Simulation summary

[PBE] cubic barium titanate in Pm-3m, cubic (remark: without LO-TO splitting): maximum zone-center phonon frequency (no LO-TO splitting) = 454 cm⁻¹; vs expt.: BaTiO3 (P4mm): highest zone-centre phonon = 515 cm⁻¹ (single crystal, Raman)
[PBE] ScIn2GaO6 in R3, rhombohedral, biaxially strained by +1.5% in the (0001) plane, cell otherwise fixed: electron effective mass = 0.26 mₑ